DFT results

Formula; Space group; Functional; Remark; Result; measured
thallium(I) sulfide; #157; rev-vdW-DF2; -; volume per atom 30.0 Å^3/atom; Tl2S (R3): volume = 28.91 Å³/atom (diffraction)
Ta3Re2C3; #139; DFT (r2SCAN); -; net magnetic moment μ 0.00 μB/atom; -
magnesium carbonate; #182; r2SCAN0; -; ΔEf -2.18 eV/atom; MgCO3 (magnesite, R-3c): formation enthalpy = -1095.8 kJ/mol (298.15 K)
Sr2MgP2; #36; LAK; -; volume per atom 27.2 Å^3/atom; -
TlCuMnTe2; #9; DFT (r2SCAN); -; calculated electronic band gap 1.30 eV; -
Pb3Bi2Si3O12; P21; DFT (r2SCAN); -; net magnetic moment μ 0.00 μB/atom; -
K2ThF6; P-62m; PBE0; -; volume per atom 16.2 Å^3/atom; -
Mo4AlB3; #140; DFT-PBE; -; "ρ_calc 8.02 g/cm³; decomposition energy (negative if stable) 99 meV per atom; cohesive energy Ec 6.29 eV/atom; density of states at the Fermi level 0.45 per eV per atom"; -
LuInF6; #225; PBE0; -; "calculated minimum direct band gap 8.87 eV; ρ_calc 4.49 g/cm³; decomposition energy (negative if stable) -4 meV per atom"; -
Mg5V3O8; #5; r2SCAN+U; -; volume per atom 9.6 Å^3/atom; -
Rb2BiBS4; #11; DFT (r2SCAN); -; "ρ_calc 3.76 g/cm³; decomposition energy (negative if stable) 28 meV per atom; cohesive energy Ec 3.66 eV/atom"; -
LiBa2InS4; #82; r2SCAN+rVV10; -; "ρ_calc 4.16 g/cm³; decomposition energy (negative if stable) 98 meV per atom; cohesive energy Ec 4.34 eV/atom"; -
Ag2S4O13; #1; r2SCAN+rVV10; -; volume per atom 13.3 Å^3/atom; -
RaTiO3; P63mc; DFT (r2SCAN); -; volume per atom 15.7 Å^3/atom; -
Na2CdO2; P21/c; DFT (r2SCAN); -; calculated minimum direct band gap 1.29 eV; -
LiMn3CrO8; #160; r2SCAN+U; -; ΔEf -2.02 eV/atom; -
rubidium ferrite; #46; r2SCAN+U; -; "largest local moment 3.66 μ_B; spontaneous magnetization 0.00 T; energy gain of the FM state over the most stable alternative spin configuration -338 meV per magnetic atom"; RbFeO2 (Pbca): ordered moment = 3.925 μB (for Fe, neutron powder diffraction)
potassium peroxide; #64; DFT (r2SCAN); -; ΔEf -1.18 eV/atom; formation enthalpy = -494.1 kJ/mol (298.15 K)
CuFe2Ge2N5; #5; a study of an altermagnet's splitting in HSE06 (with r2SCAN's k-mesh correction); from a coarse k-mesh; average altermagnetic spin splitting (HSE06) 0.047 eV; -
LaRh2Sn2; P4/nmm; DFT (r2SCAN); -; volume per atom 21.8 Å^3/atom; -
NaBaAs; #186; DD-r2SCANH with spin-orbit coupling; -; energy by which the lowest direct gap exceeds the band gap with the DD-r2SCANH functional 0.31 eV; -
RbBe2CN3; #63; r2SCAN+rVV10; -; ΔEf -0.83 eV/atom; -
ScAl(OH)6; #148; DD-r2SCANH; -; calculated electronic band gap 9.34 eV; -
MgMnCl6; #148; DFT-PBE; -; "ρ_calc 2.70 g/cm³; decomposition energy (negative if stable) 100 meV per atom; cohesive energy Ec 2.91 eV/atom"; -